compound; space group; case; theory; remark; result; expt.
TiCoSi; #11; -; DFT-HSE06; -; DOS within ~0.4 eV of E_F 0.477 states/eV per atom; -
Y3AsS2; P-3m1; (10-10) surface, 10.2 Å film; DFT-PBEsol; -; DOS within ~0.2 eV of E_F 0.530 states/eV per atom; -
AlSb; #136; -; mBEEF; -; "calculated largest spacing between adjacent energy levels near the Fermi level 1.247 eV; calculated occupied-unoccupied gap 1.247 eV"; AlSb (F-43m): band gap = 1.6 eV
TlAlI₄; #14; neutral vacant iodine site (VI) (site 2 of 4), 24-atom cell; TASK; -; "total spin magnetic moment of the cell 1.004 Bohr magnetons; largest single-site spin moment (m_max) 0.237 Bohr magnetons"; -
NaCl-type InTe; -; neutral vacant indium site (VIn), 32-atom cell; DFT-r2SCAN; -; DOS within ~0.4 eV of E_F 0.415 states/eV per atom; -
ferroelectric LiNbO₃; #161; phosphorus on the oxygen site (PO), 1 in 24; DFT-PBEsol; -; "calculated largest spacing between adjacent energy levels near the Fermi level 1.085 eV; calculated occupied-unoccupied gap 0.343 eV"; undoped LiNbO3 (R3c): optical gap = 3.8 eV (single crystal, onset of fundamental absorption, approximate)
Y2PtTe; R-3m; (10-10) surface, 10.6 Å film; DFT-r2SCAN; -; "nearest-neighbor distance averaged over all atoms 2.833 Å; z_max − z_min of the slab's atomic positions 9.575 Å; shortest interatomic contact 2.653 Å"; -
Li₂MnF₅; #15; neutral vacant lithium site (VLi), 32-atom cell, from the pure elements; DFT-PBEsol; -; formation energy E_f 3.80 eV; -
Mg₂WRh₃; #123; gold on the rhodium site (AuRh) (next to 8 Mg and 4 Rh), 1 in 12; DFT-HSE06; -; DOS within ~0.4 eV of E_F 0.420 states/eV per atom; -
PdNi₃; #166; (101̄0)-oriented surface, 5.2 Å film; PET-OMat-S (machine-learned potential); -; specific surface energy 1.92 J/m^2; -
NbRhPtCu; I-4m2; (100) surface, 3.9 Å film; vdW-DF3-opt1; -; work function φ 5.21 eV; -
SrPdP; #109; oxygen on the phosphorus site (OP), 1 in 10; DFT-PBEsol; -; DOS within ~0.4 eV of E_F 0.418 states/eV per atom; -
2H β-CuCNS; -; oxygen on the nitrogen site (ON), 1 in 8; DFT-r2SCAN; -; "total spin magnetic moment of the cell 0.999 Bohr magnetons; largest single-site spin moment (m_max) 0.345 Bohr magnetons"; -
NiZnGa; #131; neutral zinc-on-nickel antisite defect (ZnNi), 24-atom cell, from the pure elements; DFT-PBEsol; -; formation energy E_f 1.41 eV; -
Ga₈Se₃S₅; #1; chlorine on the selenium site (ClSe) (site 1 of 3), 1 in 6; r2SCAN+D3(BJ); doubtful: the moment doesn't fit the electron count, so bands are partly filled on this k-mesh; "calculated largest spacing between adjacent energy levels near the Fermi level 0.716 eV; calculated occupied-unoccupied gap 0.000 eV"; -
TaNbRu₅Co; #123; neutral niobium-on-tantalum antisite defect (NbTa), 32-atom cell; DFT-r2SCAN; -; DOS within ~0.4 eV of E_F 1.060 states/eV per atom; -
IrPt3; P4/nmm; (100) surface, 5.5 Å film; DFT-r2SCAN; doubtful; DOS within ~0.2 eV of E_F 1.371 states/eV per atom; -
Sc₂S; #129; neutral interstitial oxygen (Oᵢ), 24-atom cell; DFT-PBEsol; -; DOS within ~0.4 eV of E_F 0.787 states/eV per atom; -
Ta2W2SSe7; P3m1; -; optB88-vdW; -; DOS within ~0.4 eV of E_F 0.371 states/eV per atom; -
Na5HCl4; C2/m; -; vdW-DF2; -; calculated energy band gap 4.55 eV; -
WMo3S4Se4; Pmm2; neutral Mo-on-Se antisite (next to 3 Mo), 24-atom cell; DFT-HSE06; -; "calculated largest spacing between adjacent energy levels near the Fermi level 0.970 eV; calculated occupied-unoccupied gap 0.970 eV; total spin magnetic moment of the cell 2 Bohr magnetons; largest single-site spin moment (m_max) 2.118 Bohr magnetons"; -
NbV6Mo2; C2/m; -; DFT-PBEsol; -; V/N 14.0 A^3/atom; -
SrMgZnGe2; I-4m2; -; DFT-PBEsol; -; DOS within ~0.4 eV of E_F 0.331 states/eV per atom; -
TaWS₂Se₂; #160; neutral vacant tungsten site (VW), 24-atom cell, from the pure elements; DFT-HSE06; doubtful: it includes the strain energy of another functional's geometry; formation energy E_f 5.90 eV; -